Calculated properties

MgSb2O6 in P42/mnm by hybrid DFT (HSE06) → calculated minimum direct band gap 3.30 eV, crystal density 6.02 g/cm³, decomposition energy (negative if stable) -141 meV atom⁻¹; vs measured: optical gap 4.05 eV (the middle of three measurements from 3.86 to 4.3 eV, at an unstated temperature), density 5.7 g/cm³ (bystromite, natural mineral)
zircon-type ScAsO₄ in I4₁/amd by DFT (r2SCAN) → electron–phonon contribution to dE_g/dT near 300 K (r2SCAN phonons, no thermal expansion) -0.866 meV/K
CaBiTaO₅ in P2₁, gap: HSE06, wavelength: 589, thickness: 500 by an independent-particle absorption spectrum (r2SCAN, shifted to HSE06's gap) → calculated optical absorption edge minus bandgap 0.11 eV, index of refraction at 589 nm 2.21, birefringence (λ = 589 nm) 0.106
Ce₃Th₄O₁₄ in C2/m by r2SCAN+rVV10 → shear modulus 87 GPa, Young's modulus 228 GPa
Zn3TeSe2 in Cc by phonons at Γ and the response to a field (r2SCAN) → static relative permittivity supplied to AMSET 10.0, effective polar-optical-phonon (POP) energy 29 meV
rhombohedral BiFeO₃ by PBEsol+DMFT at 600 K with no U on the anions, paramagnetic, at long wavelengths → zero-frequency electronic refractive index n(0) within DMFT 2.49; vs measured: BiFeO3 (R3c): refractive index 2.6 (film, at 635 nm, approximate, on quartz, grown at 700 °C, transmission)
Cu₂CdGeTe₂S₂ in C2 by DFT (r2SCAN) → κ_lat along the a axis at 300 K from the phonon Boltzmann equation in r2SCAN 3.75 W m⁻¹ K⁻¹, phonon thermal conductivity along b at 300 K from r²SCAN Boltzmann transport calculations 3.87 W m⁻¹ K⁻¹, κL,c(300 K) from DFT (r2SCAN) + phonon BTE 3.84 W m⁻¹ K⁻¹, r2SCAN BTE mean free path Λ50 at 50% thermal conductivity accumulation at 300 K 122.7 nm, κL (avg., isotopically pure, 300 K, r2SCAN-BTE) 3.79 W m⁻¹ K⁻¹, 4ph scattering rate Γ_4ph normalised by the total rate for heat-carrying modes at 300 K (BTE with r2SCAN force constants) 13.0 %
Magnéli phase V₅O₉ by r2SCAN+rVV10 → heat of formation -2.7 eV per atom; vs measured: formation enthalpy -3380.4 kJ/mol (298 K)